First-principles data

cubic PTO (space group Pm-3m) / MACE-MPA-0 (machine-learned potential) / shear modulus (VRH average): 89.14 GPa / Young's modulus E in the Hill approximation: 228.8 GPa / elastic stiffness coefficient c11: 285.6 GPa / elastic stiffness coefficient c12: 121.3 GPa / elastic stiffness coefficient c44: 94.11 GPa / νH: 0.283; vs experimental value: C11 = 234 GPa (cubic paraelectric, 783 K), C44 = 62 GPa (cubic paraelectric, 783 K); PbTiO3 (P4mm): Young's modulus = 81 GPa (298 K); PbTiO3 (tetragonal perovskite, P4mm): Poisson's ratio = 0.2
rhombohedral Li2HfWO6 (space group R3) / SevenNet-0 (machine-learned potential) / shear modulus (VRH average): 74.21 GPa / Young's modulus E in the Hill approximation: 184.6 GPa / elastic stiffness coefficient c11: 207.1 GPa / elastic stiffness coefficient c12: 53.25 GPa / elastic stiffness coefficient c13: 86.38 GPa / elastic stiffness coefficient c33: 220.2 GPa
orthorhombic Co4GeSi3 (space group Pmc21) / SevenNet-0 (machine-learned potential) / shear modulus (VRH average): 62.53 GPa / Young's modulus E in the Hill approximation: 167.7 GPa
rhombohedral GaAlN2 (space group R3m) / PET-MAD-S 1.6 (machine-learned potential) / shear modulus (VRH average): 121.8 GPa / Young's modulus E in the Hill approximation: 302.7 GPa / elastic stiffness coefficient c11: 397.2 GPa / elastic stiffness coefficient c12: 114.5 GPa / elastic stiffness coefficient c13: 77.17 GPa / elastic stiffness coefficient c33: 433.5 GPa
orthorhombic SnSi2Ge3 (space group Imm2) / GFN1-xTB (tight binding) / shear modulus (VRH average): 33.78 GPa / Young's modulus E in the Hill approximation: 88.07 GPa
ZrMoN2 (space group P-6m2) / PET-MAD-S 1.6 (machine-learned potential) / shear modulus (VRH average): 145.1 GPa / Young's modulus E in the Hill approximation: 364.1 GPa / elastic stiffness coefficient c11: 439.3 GPa / elastic stiffness coefficient c12: 180.4 GPa / elastic stiffness coefficient c13: 121.0 GPa / elastic stiffness coefficient c33: 499.8 GPa
rhombohedral In4AlP2Sb3 (space group R3m) / PET-OMAD-S+D3(BJ) (machine-learned potential) / shear modulus (VRH average): 20.16 GPa / Young's modulus E in the Hill approximation: 53.73 GPa
BC8 silicon / DFT (r2SCAN) / shear modulus (VRH average): 77.46 GPa / Young's modulus E in the Hill approximation: 181.9 GPa / relative energy vs. the Cmcm polymorph: 77.46 meV atom⁻¹ / νH: 0.174 / Vickers hardness predicted by an empirical model: 11.70 GPa / longitudinal acoustic velocity (polycrystalline average): 8.785 km/s; vs experimental value: Si (Fd-3m): shear modulus = 64.1 GPa, Young's modulus = 163 GPa (single crystal, listed for {111} crack plane), Vickers hardness = 12 GPa, longitudinal speed of sound = 8.95 km/s (298 K, isotropic average from elastic moduli); Si (diamond cubic, Fd-3m): Poisson's ratio = 0.28 (300 K, (100) orientation)
orthorhombic ZrGe3O8 (space group Cmmm) / DFT (PBEsol) / shear modulus (VRH average): 114.4 GPa / Young's modulus E in the Hill approximation: 292.4 GPa / νH: 0.278 / longitudinal acoustic velocity (polycrystalline average): 7.944 km/s / transverse acoustic velocity vT in polycrystalline form: 4.409 km/s
rhombohedral BiSbSeTe2 (space group R3m) / PBE+D3(BJ) / shear modulus (VRH average): 24.56 GPa / Young's modulus E in the Hill approximation: 60.90 GPa / elastic stiffness coefficient c11: 82.84 GPa / elastic stiffness coefficient c12: 20.02 GPa / elastic stiffness coefficient c13: 26.37 GPa / elastic stiffness coefficient c33: 48.28 GPa
CuAu-type InGaAs2 / DFT (PBEsol) / shear modulus (VRH average): 32.63 GPa / Young's modulus E in the Hill approximation: 83.14 GPa / elastic stiffness coefficient c11: 109.8 GPa / elastic stiffness coefficient c12: 26.31 GPa / elastic stiffness coefficient c13: 46.76 GPa / elastic stiffness coefficient c33: 92.88 GPa
hexagonal MoAg (space group P-6m2) / SevenNet-l3i5 (machine-learned potential) / shear modulus (VRH average): 35.26 GPa / Young's modulus E in the Hill approximation: 99.05 GPa / elastic stiffness coefficient c11: 245.0 GPa / elastic stiffness coefficient c12: 207.5 GPa / elastic stiffness coefficient c13: 94.35 GPa / elastic stiffness coefficient c33: 285.1 GPa
cubic B4SbAs3 (space group P-43m) / GFN1-xTB (tight binding) / shear modulus (VRH average): 113.4 GPa / Young's modulus E in the Hill approximation: 270.4 GPa / elastic stiffness coefficient c11: 263.4 GPa / elastic stiffness coefficient c12: 88.09 GPa / elastic stiffness coefficient c44: 134.7 GPa / νH: 0.192
tetragonal TaSi4Ge5 (space group I-4m2) / SevenNet-0 (machine-learned potential) / shear modulus (VRH average): 16.26 GPa / Young's modulus E in the Hill approximation: 46.01 GPa / elastic stiffness coefficient c11: 112.2 GPa / elastic stiffness coefficient c12: 66.94 GPa / elastic stiffness coefficient c13: 81.92 GPa / elastic stiffness coefficient c33: 133.2 GPa
Ga4As3P (space group P-43m) / WC / shear modulus (VRH average): 43.97 GPa / Young's modulus E in the Hill approximation: 109.2 GPa / elastic stiffness coefficient c11: 111.8 GPa / elastic stiffness coefficient c12: 49.91 GPa / elastic stiffness coefficient c44: 55.62 GPa
In3GaS6 (space group R3) / MACE-MPA-0 (machine-learned potential) / shear modulus (VRH average): 21.21 GPa / Young's modulus E in the Hill approximation: 58.25 GPa / elastic stiffness coefficient c11: 118.5 GPa / elastic stiffness coefficient c12: 73.96 GPa / elastic stiffness coefficient c13: 48.62 GPa / elastic stiffness coefficient c33: 114.2 GPa
Au3In4Sn2 (space group P-3m1), P-3m1 order with 67% unlike pairs / PET-OMat-S (machine-learned potential) / shear modulus (VRH average): 14.25 GPa / Young's modulus E in the Hill approximation: 38.59 GPa / energy relative to the P3m1 ordering: -2.558 meV atom⁻¹ / νH: 0.354 / longitudinal acoustic velocity (polycrystalline average): 2.587 km/s / transverse acoustic velocity vT in polycrystalline form: 1.230 km/s
trigonal HfTaNbC3 (space group P3m1) / MACE-MPA-0 (machine-learned potential) / shear modulus (VRH average): 208.6 GPa / Young's modulus E in the Hill approximation: 517.2 GPa / elastic stiffness coefficient c11: 593.6 GPa / elastic stiffness coefficient c12: 181.8 GPa / elastic stiffness coefficient c13: 209.6 GPa / elastic stiffness coefficient c33: 590.9 GPa
zinc-blende AlAs (space group F-43m) / MACE-MPA-0+D3(BJ) (machine-learned potential) / shear modulus (VRH average): 35.26 GPa / Young's modulus E in the Hill approximation: 93.70 GPa / elastic stiffness coefficient c11: 119.9 GPa / elastic stiffness coefficient c12: 76.88 GPa / elastic stiffness coefficient c44: 49.07 GPa / νH: 0.329; vs experimental value: shear modulus = 42.4 GPa, Young's modulus = 116 GPa, C11 = 120.5 GPa (cubic, 298 K), C12 = 57.5 GPa (zincblende), C44 = 57.2 GPa (zinc blende, 300 K), Poisson's ratio = 0.3 (zincblende)
cubic CdGa2S4 (cadmium thiogallate) (space group Fd-3m) / PET-OMat-S (machine-learned potential) / shear modulus (VRH average): 25.73 GPa / Young's modulus E in the Hill approximation: 68.78 GPa / elastic stiffness coefficient c11: 81.73 GPa / elastic stiffness coefficient c12: 64.40 GPa / elastic stiffness coefficient c44: 51.20 GPa / νH: 0.337
V2Al (space group P42/mnm) / PET-OMat-S (machine-learned potential) / shear modulus (VRH average): 64.73 GPa / Young's modulus E in the Hill approximation: 169.3 GPa / elastic stiffness coefficient c11: 251.2 GPa / elastic stiffness coefficient c12: 106.2 GPa / elastic stiffness coefficient c13: 98.94 GPa / elastic stiffness coefficient c33: 216.0 GPa
trigonal Ga4TeSe2S (space group P3m1), P3m1 chemical order, 25% hetero-pairs / SevenNet-0+D3(BJ) (machine-learned potential) / shear modulus (VRH average): 13.74 GPa / Young's modulus E in the Hill approximation: 35.38 GPa / elastic stiffness coefficient c11: 64.07 GPa / elastic stiffness coefficient c12: 24.51 GPa / elastic stiffness coefficient c13: 11.80 GPa / elastic stiffness coefficient c33: 37.94 GPa
cubic CdO (cadmium(II) oxide) (space group Fm-3m) / DFT (PBE) / shear modulus (VRH average): 43.72 GPa / Young's modulus E in the Hill approximation: 117.7 GPa / elastic stiffness coefficient c11: 180.7 GPa / elastic stiffness coefficient c12: 101.0 GPa / elastic stiffness coefficient c44: 46.51 GPa / νH: 0.346
rock-salt tin(II) telluride (space group Fm-3m) / DFT-LDA / shear modulus (VRH average): 32.83 GPa / Young's modulus E in the Hill approximation: 81.21 GPa / elastic stiffness coefficient c11: 148.5 GPa / elastic stiffness coefficient c12: 2.87 GPa / elastic stiffness coefficient c44: 17.98 GPa / νH: 0.237; vs experimental value: shear modulus = 20.8 GPa (isotropic average of measured elastic constants), Young's modulus = 51.2 GPa (ultrasonic pulse echo), C11 = 112.5 GPa (298 K), C12 = 7.5 GPa (298 K), C44 = 11.72 GPa (298 K), Poisson's ratio = 0.267 (isotropic average of measured elastic constants)